Within MS0, SnCa2N2 (C2/m, No. 12) (same cell size and shape as Ca2FeN2) is found to have a calculated band gap E_g of 0.0 eV.
SnSb4Se7 (P-3m1) was studied in rev-vdW-DF2, where its heat of formation equals -0.3 eV per atom.
Within MACE-MPA-0 (machine-learned potential), In2AgAsS4 (Pmn2_1, No. 31) (remark: doubtful: it relaxed to a cell whose proportions differ from the given one's by over 8%) is found to have a heat of formation of -0.2 eV per atom.
SrNbF6 (Fm-3m) (-3.6% uniaxial strain along [110]) was studied in r²SCAN, where its reflectance (589 nm) equals 2.767 %, its refractive index n (λ = 589 nm) equals 1.399, its optical constant k at λ = 589 nm equals 0.003 and its optical constant k at λ = 193 nm equals 0.005.
Au2AgPd4 (C2, No. 5) (Imm2 ordered phase) was studied in r²SCAN, where its density of electronic states g(E) within roughly 0.4 eV on either side of the Fermi level equals 0.979 states/eV per atom and its total energy with respect to the C2/c-ordered phase equals 5.969 meV/atom.
Within HSE06, Mg4SnTe4Se (Cm) is found to have a heat of formation of -0.9 eV per atom.
Pt3Ag5 (P4/mmm) was studied in PBEsol, where its heat of formation equals 0.0 eV per atom.
Within HSE06, ScCa2BaO4F (I4/mcm, No. 140) is found to have a ρ of 4.373 g/cm^3, a mean nearest-neighbour distance of 2.202 Å, an a of 6.741 Å, a length of lattice vector c of 11.54 Å and a mean bond length between the Sc site and its 4 nearest neighbours of 1.967 Å.
Sb2STe2 (Imm2, No. 44) (same cell size and shape as Ga2STe2) was studied in LDA, where its density of electronic states g(E) within roughly 0.2 eV on either side of the Fermi level equals 0.492 states/eV per atom.
Within LDA, Ti3Si5Ge (C2, No. 5) is found to have a heat of formation of -0.6 eV per atom.
Within rVV10, Sb2AsS2 (C2/m, No. 12) (under biaxial strain of +0.75% in the (001) plane) (remark: doubtful: the gap is so narrow that the bands may be crossed or inverted) is found to have a calculated band gap E_g of 0.1 eV.
InAg4Sc5 (P4/mmm, No. 123) (under biaxial strain of +2.25% in the (001) plane) was studied in vdW-DF3-opt1, where its density of electronic states g(E) within roughly 0.2 eV on either side of the Fermi level equals 0.890 states/eV per atom, its total energy per atom referenced to zero strain equals 5.969 meV/atom and its mean in-plane normal stress in the tension-positive convention equals 2.188 GPa.
A sheet of MoWS3Se (uniaxial strain of +2% in the sheet plane, transverse to the shortest primitive vector, no Poisson relaxation) was studied in mTASK (remark: doubtful), where its ionization potential equals 5.9 eV.
Within HSE06, NaK2GeOF5 (I4mm, No. 107) is found to have a heat of formation of -2.6 eV per atom.
Within PBEsol, In2Au4SbBi (Fmmm, No. 69) is found to have a density of electronic states g(E) within roughly 0.4 eV on either side of the Fermi level of 0.382 states/eV per atom.
Within HSE06, MgHgSe2 (Pm) is found to have a ρ of 5.710 g/cm^3 and a mean nearest-neighbour distance of 2.602 Å.
Within r²SCAN, Ta7Ni (Pm-3) is found to have a Poisson's ratio (Hill) of 0.326, a longitudinal sound velocity v_l (polycrystalline) of 4.451 km s⁻¹, an isotropic aggregate V_S of 2.264 km s⁻¹ and a Debye temperature derived from elastic moduli of 291.3 K.
Au3CuRb4O8 (Cm, No. 8) was studied in HSE06, where its a equals 9.647 Å, its b-axis lattice constant equals 11.74 Å, its length of lattice vector c equals 6.564 Å, its ρ equals 5.399 g/cm^3, its mean nearest-neighbour distance equals 2.145 Å and its angle β between the conventional lattice vectors a and c equals 111.6 degrees.
Lu2IrCo (P4/mmm) was studied in revTPSS (remark: doubtful: the cell may not be fully relaxed), where its density of electronic states g(E) within roughly 0.2 eV on either side of the Fermi level equals 0.348 states/eV per atom, its mean carrier speed at the Fermi energy equals 6.352 10⁵ m/s, its degree of spin polarisation around E_F equals 29.49 % and its highest spin magnetic moment among all atomic sites equals 0.694 Bohr magnetons.
Within PBEsol, FeLuKCl6 (P312, No. 149) is found to have a highest spin magnetic moment among all atomic sites of 3.482 Bohr magnetons.
Within PET-OMAD-S (machine-learned potential), cadmium(II) bromide (I-42d, No. 122) is found to have an average volume per atom of 34 Å³/atom.
CH3BCl5NSi (P21/m) was studied in HSE06+D3(BJ), where its calculated direct gap E_g,dir equals 6.510 eV and its harmonic average of the effective mass of holes over crystal directions equals 2.934 m0.
MoReSnS6 (P3m1, No. 156) was studied in rev-vdW-DF2, where its average volume per atom equals 19 Å³/atom.
Cd2SnSiAs4 (Fmm2) was studied in r²SCAN, where its total energy with respect to the I-4-ordered phase equals 47.41 meV/atom.
Within r²SCAN, NbTaO5 (Pm, No. 6) (under biaxial strain of +0.8% in the (001) plane) is found to have a first-shell Ta bond distance (max.) of 2.163 Å and an ε_zz (z normal to the (001) plane) of -0.524 %.
SbNiF6 (R-3) (at 4.5 GPa) was studied in PBEsol, where its reflectance (589 nm) equals 30.66 %, its refractive index n (λ = 589 nm) equals 1.164, its optical constant k at λ = 589 nm equals 1.425, its refractive index n (λ = 193 nm) equals 1.404 and its optical constant k at λ = 193 nm equals 0.712.
Ru2Mo (C2/m, No. 12) (uniaxially strained by +3% along [100], zero transverse strain) was studied in r²SCAN, where its density of electronic states g(E) within roughly 0.2 eV on either side of the Fermi level equals 0.811 states/eV per atom, its total energy per atom referenced to zero strain equals 19.04 meV/atom and its uniaxial stress (tension positive) equals 13.73 GPa.
Al4CuCo3 (P4/mmm, No. 123) was studied in MACE-MPA-0 (machine-learned potential), where its second-order elastic constant C44 equals 118.0 GPa, its Poisson's ratio (Hill) equals 0.280, its longitudinal sound velocity v_l (polycrystalline) equals 6.918 km s⁻¹, its isotropic aggregate V_S equals 3.823 km s⁻¹ and its Debye temperature derived from elastic moduli equals 555.3 K.
Ga2AuCuLa (I-4m2, No. 119) was studied in r²SCAN, where its average volume per atom equals 20 Å³/atom.
CaSrNI (P-6m2, No. 187) was studied in PET-OMat-S (machine-learned potential), where its minimum optical phonon frequency ω_min at the Γ point (imaginary modes negative) equals 44.52 cm^-1.
Within MS1, NbTaZr (P3m1, No. 156) is found to have an average volume per atom of 19 Å³/atom.
Within vdW-DF3-opt2, rhombohedral selenium (R-3, No. 148) (pressure: 1.5 GPa) is found to have an average volume per atom of 24 Å³/atom. In experiments on Se (R-3) at ambient pressure, the volume is 27.51 Å³/atom (diffraction).